DFT results

| Crystal | Symmetry | System | Method | Remark | Result | lab value |
|---|---|---|---|---|---|---|
| GeSc₂Se₂Te₂ | I4̄m2 | biaxial ε∥ = +0.8%, (001) plane | r2SCAN meta-GGA | - | volume 27 Å³ per atom | - |
| sodium octafluoroprotactinate(V) | I4/mmm | under uniaxial strain of +2.4% in the [001] direction | r2SCAN meta-GGA | - | energy relative to the unstrained cell 2.165 meV/atom; uniaxial stress, positive in tension 2.151 GPa | - |
| Cl₆K₂LiSb | Fm3̄m | - | optB88-vdW | - | calculated smallest direct gap 3.417 eV | - |
| N₃NbTiZr | Imm2 | biaxial ε∥ = -0.8%, (001) plane | DFT (PBE) | - | calculated band gap 0.0 eV | - |
| HfO₈Zr₃ | P4̄m2 | - | BLYP | - | calculated smallest direct gap 4.128 eV | - |
| SnTe2 | Fd-3m | -3% biaxial strain in the (001) plane | PBE+D3(BJ) | - | volume 31 Å³ per atom | - |
| As₃BiGaIn₃ | Amm2 | - | DFT-LDA | - | bulk modulus 53 GPa | - |
| Ag₄NiPdSn₂ | Pm | - | DFT (PBE) | doubtful: it includes the strain energy of another functional's geometry | formation energy 0.0 eV per atom | - |
| Al₃InP₄ | Amm2 | - | PBEsol0 | - | calculated smallest direct gap 2.898 eV | - |
| ReSe₂SnTe₂ | Pm | pressurized to 1.5 GPa | r2SCAN+rVV10 | - | volume 25 Å³ per atom | - |
| Al₃GaN₄ | P3m1 | under uniaxial strain of +0.8% in the [0001] direction | LAK | - | calculated smallest direct gap 4.133 eV | Al0.75Ga0.25N (alloy, wurtzite, P63mc): band gap = 5.25 eV (film, 300 K, deep-UV photoluminescence) |
| willemite-II silicon nitride | I4̄3d | biaxial ε∥ = -1.5%, (110) plane | DFT (PBEsol) | - | static dielectric constant 10 | unstrained Si3N4 (amorphous): static permittivity = 7 (low-frequency) |
| cobalt | Fm3̄m | biaxial ε∥ = -0.5%, (110) plane | MEAM (force field) | - | volume 11 Å³ per atom | unstrained Co (Fm-3m): volume = 11.17 Å³/atom (diffraction) |
| NbO₄V | Cmmm | under uniaxial strain of +1.5% in the [001] direction | MACE-MPA-0 (machine-learned potential) | - | volume 12 Å³ per atom | - |
| Li₂MgSb | P4/mmm | - | DFT (PBE) | - | volume 20 Å³ per atom | - |
| CuRu₃ | P6̄m2 | - | DFT (PBE) | doubtful: it includes the strain energy of another functional's geometry | formation energy 0.1 eV per atom | - |
| IPW | P6̄m2 | - | PBE+D3(BJ) | - | density 9.607 g/cm³; mean distance to the nearest neighbour 2.621 Å; lattice constant a 3.342 Å; lattice constant c 12.22 Å; mean distance from the I site to its 3 nearest neighbours 2.804 Å | - |
| GeO₈Zr₃ | P4̄m2 | - | MACE-MPA-0+D3(BJ) (machine-learned potential) | - | formation energy -3.0 eV per atom | - |
| CdCl2-type CoCl2 | R-3m | -1.5% biaxial strain in the (0001) plane | DFT-LDA | - | largest spin moment on one atom 2.399 μB | unstrained CoCl2 (rhombohedral, R-3m): ordered moment = 3.1 μB (for Co, neutron diffraction) |
| N₂OTi₂ | Cmc2₁ | - | DFT (PBEsol) | - | mean electron effective mass 0.93 electron masses | - |
| calcio-olivine (dicalcium silicate) | - | biaxial ε∥ = -4.5%, (001) plane | CHGNet 0.3.0 (machine-learned potential) | - | energy relative to the unstrained cell 23.83 meV/atom; mean in-plane stress, positive in tension -6.302 GPa | - |
| Nb₇V | P2/m | +2.4% strain along the [010] axis, no transverse cell relaxation | DFT (PBEsol) | - | mean distance to the nearest neighbour 2.775 Å; shortest distance from Nb to its first shell of neighbours 2.764 Å; longest distance from Nb to its first shell of neighbours 3.341 Å | - |
| Br₂InK | P3̄m1 | - | PET-OMAD-S (machine-learned potential) | - | volume 35 Å³ per atom | - |
| Ge₂HfO₈Ti | C2/m | biaxial ε∥ = +2%, (010) plane | GW (G0W0@PBE) | - | calculated smallest direct gap 3.095 eV | - |